First-principles data

Formula; Space group; Case; Method; Volume [Å3/atom]; observed
Pb3GeTe4; P4/mmm; -; GFN1-xTB (tight binding); 28; -
Pd4GeSi3; Pm; -3% biaxial strain in the (010) plane; SevenNet-l3i5 (machine-learned potential); 15; -
LiCs2AsBr6; P4/mmm; -; PBEsol; 31; -
Ti2SnSr3O9; P-3m1; -; rigid-ion Morse (force field); 13; -
TiZrHfN3; P3m1; (0001) biaxial strain, ε = +1.5%; PET-MAD-S 1.6 (machine-learned potential); 11; -
SnSi5N8; R-3m; -; PBEsol; 9; -
BiNbLi2O6; R3; -; SevenNet-0 (machine-learned potential); 12; -
SnGeTi2O8; P3; at 1.5 GPa; r²SCAN; 21; -
Ga2PSb; P-4m2; (001) biaxial strain, ε = +1.5%; PBEsol; 24; -
K2WO4 (potassium orthotungstate); C2/m; pressure: 3 GPa; MACE-MPA-0 (machine-learned potential); 18; K2WO4 (C2/m) at ambient pressure: volume 18.36 Å³/atom (diffraction)
ScYN2; C2/m; -; PBEsol; 13; -
MoW3Te8; Pm; uniaxial strain ε = -3% along [100]; PBE+D3(BJ); 24; -
Nb3Ta2C2N3; Amm2; (001) biaxial strain, ε = +2%; LDA; 11; -
SnSiGe2; P3m1; -2% biaxial strain in the (0001) plane; GFN1-xTB (tight binding); 25; -
In2AsSb; P3m1; +1% biaxial strain in the (0001) plane; SevenNet-l3i5 (machine-learned potential); 33; -
Ru2GdGe2; I4/mmm; (001) biaxial strain, ε = +0.5%; PBEsol; 18; -